Simulation summary

When a freestanding sheet of NbSe<sub>2</sub>Cl<sub>2</sub> (uniaxial strain of -2% in the sheet plane, transverse to the shortest primitive vector) is calculated with PBEsol, the E<sub>vac</sub> − E<sub>CBM</sub> is 4.16 eV. When wurtzite cadmium selenide is calculated with r2SCAN, the average volume per atom is 28.9 Å^3/atom. When CdSe (P63mc) is measured, the volume is 28.05 Å³/atom (diffraction). When CsKZn2Sb2 [P-3m1] is calculated with HSE06, the E<sub>form</sub> is -0.48 eV per atom. We ran PBEsol on Au5Al [P4/mmm] (-0.8% biaxial strain in the (001) plane) and found that its DOS within ~0.2 eV of E<sub>F</sub> is 0.277 states/eV per atom and its mean in-plane normal stress in the tension-positive convention is -1.211 GPa. We ran PBEsol on SmCoSi [P4/nmm] (at 9 GPa) and found that its lattice constant a is 3.787 angstrom, its c is 6.686 angstrom, its volumetric mass density is 8.221 g/cm³, its average nearest-neighbor distance is 2.462 angstrom, its d<sub>min</sub>(Si–first shell) is 2.239 angstrom and its longest Si–X distance (X = first-shell neighbor) is 2.239 angstrom. As measured, SmCoSi (P4/nmm) at ambient pressure has a = 4.01, c = 6.776 Å. When Fe<sub>3</sub>Pt<sub>2</sub> [P-3m1, no. 164] (fixed Fe<sub>3</sub>Ni<sub>2</sub> cell) is calculated with r2SCAN, the DOS within ~0.2 eV of E<sub>F</sub> is 0.655 states/eV per atom, the degree of spin polarisation around E<sub>F</sub> is -72.75 % and the largest on-site spin moment is 2.965 μB. When In<sub>2</sub>CuAu<sub>3</sub>Sn<sub>3</sub> [P3m1, no. 156] is calculated with HSE06 (remark: doubtful), the DOS within ~0.2 eV of E<sub>F</sub> is 0.258 states/eV per atom. We ran rev-vdW-DF2 on Zr<sub>3</sub>S<sub>2</sub>Se<sub>2</sub>Te<sub>2</sub> [P-3m1, no. 164] (+1% equibiaxial strain in (0001)) and found that its DOS within ~0.2 eV of E<sub>F</sub> is 0.224 states/eV per atom, its energy relative to the unstrained structure is 1.915 meV/atom and its mean in-plane normal stress in the tension-positive convention is 1.197 GPa. When MgCu3 [Pmmn] is calculated with LAK, the DOS within ~0.2 eV of E<sub>F</sub> is 0.274 states/eV per atom. We ran LDA on hexagonal vanadium disilicide (-0.5% equibiaxial strain in (11-20)) and found that its DOS within ~0.2 eV of E<sub>F</sub> is 0.578 states/eV per atom. We ran PET-OMAD-S (machine-learned potential) on LiInC [P63/mmc] (remark: doubtful: the cell is unstable against strain in DFT) and found that its single-crystal elastic constant C11 is 151.3 GPa, its single-crystal elastic constant C12 is 166.1 GPa, its single-crystal elastic constant C13 is 19.93 GPa, its single-crystal elastic constant C33 is 33.61 GPa and its single-crystal elastic constant C44 is 16.34 GPa. When CoNiCu [P3m1, no. 156] is calculated with PBEsol, the E<sub>form</sub> is 0.06 eV per atom. We ran revTPSS on Ba2HfOS3 [Immm] and found that its conduction-band effective mass is 0.59 mₑ. When ErZrBi [P4/nmm, no. 129] (at p = 1.5 GPa) is calculated with HSE06, the net magnetic moment μ is 0.76 μB/atom. When CsKLiSb [P2<sub>1</sub>/m, no. 11] is calculated with DD-r²SCANH, the calculated E<sub>g</sub> (direct) is 2.362 eV. We ran HISS on MgNb<sub>2</sub>C [R3m, no. 160] and found that its calculated E<sub>gap</sub> is 0.00 eV.